Calculated properties

CaPd2SiP (I4mm)
functional: DFT (PBEsol)
compression modulus: 124 GPa

CsCl-type FeSi
functional: r2SCAN meta-GGA
compression modulus: 268 GPa
lab value: bulk modulus = 225 GPa (powder, experimental equation of state to 67 GPa)

ZnCd3Ge2Pb2As8 (C2)
functional: PET-MAD-S 1.6 (machine-learned potential)
compression modulus: 57 GPa

Ag2 Pt7 (P-31m)
functional: EAM (force field)
compression modulus: 250 GPa

SrPdNiGa5 (Imm2)
functional: DFT (PBEsol)
compression modulus: 80 GPa

Cu5 Ni4 (I4/mmm)
functional: MEAM (force field)
compression modulus: 162 GPa

Co3Pd2 (P3m1)
functional: MACE-MPA-0 (machine-learned potential)
compression modulus: 177 GPa

BaSrAg6In (P3m1)
functional: r2SCAN meta-GGA
compression modulus: 53 GPa

CoIr3Sb4P4 (P1)
functional: PET-OMat-S+D3(BJ) (machine-learned potential)
compression modulus: 156 GPa

TaAu5 (P-62m)
functional: PET-OMAD-S (machine-learned potential)
compression modulus: 189 GPa

Al1 Ca1 Zn1 (Imm2)
functional: SevenNet-l3i5 (machine-learned potential)
compression modulus: 43 GPa

C1 Ru2 Y1 Zn2 (P4/mmm)
functional: DFT (PBEsol)
compression modulus: 176 GPa

Mg6AuGa (I4/mmm)
functional: DFT (PBEsol)
compression modulus: 48 GPa

RuRh7Pt4 (P-3m1)
functional: HISS
compression modulus: 296 GPa

Bi4 Br1 Ca4 I3 O8 (Cm)
functional: MACE-MPA-0+D3(BJ) (machine-learned potential)
compression modulus: 54 GPa

C1 Hf2 (P-3m1)
functional: PET-OMat-S (machine-learned potential)
compression modulus: 144 GPa

Ba1 F6 Si1 (Fm-3m)
functional: PET-MAD-S 1.6 (machine-learned potential)
compression modulus: 53 GPa

Cu2 Mg1 S2 Se1 Si1 Te1 (Cm)
functional: optPBE-vdW
compression modulus: 58 GPa

Po1 S1 Se1 Te1 Zn4 (I-4)
functional: DFT (PBEsol)
compression modulus: 57 GPa

C1 Sb2 Ti4 (I4/mmm)
functional: PET-OMAD-S (machine-learned potential)
compression modulus: 105 GPa

Au4 Cu4 Ge1 (I4/mmm)
functional: PET-MAD-S 1.6 (machine-learned potential)
compression modulus: 125 GPa

Ag2 Pd7 (P-31m)
functional: DFT (PBEsol)
compression modulus: 183 GPa

Pd4Cd2Ag3 (Immm)
functional: MACE-MPA-0 (machine-learned potential)
compression modulus: 103 GPa

Co4 Ni3 Pd8 Pt1 (R3m)
functional: PET-OMat-S (machine-learned potential)
compression modulus: 175 GPa

Ca1 Mo2 O6 (C2/m)
functional: PET-OMat-S (machine-learned potential)
remark: doubtful: it relaxed to a cell whose proportions differ from the given one's by over 8%
compression modulus: 52 GPa

Zr8Ni2AlGa (P422)
functional: MACE-MPA-0 (machine-learned potential)
compression modulus: 109 GPa

Cs4BeAs2 (R-3m)
functional: HSE06 hybrid DFT
compression modulus: 13 GPa

Bi2Te2Se (C2/m)
functional: GFN1-xTB (tight binding)
compression modulus: 61 GPa
lab value: Bi2Te2Se (alloy, R-3m): bulk modulus = 38.3 GPa (synchrotron powder diffraction)

Au1 Cu2 Ta3 Zn6 (Cmmm)
functional: r2SCAN meta-GGA
compression modulus: 152 GPa

Co4 Cu9 Ru1 (P-6m2)
functional: r2SCAN meta-GGA
remark: doubtful
compression modulus: 178 GPa

Si1 Te1 (Cmc2_1)
functional: DFT-LDA
compression modulus: 33 GPa

Mg5 S3 Se1 Te1 (Imm2)
functional: PET-OMat-S (machine-learned potential)
compression modulus: 62 GPa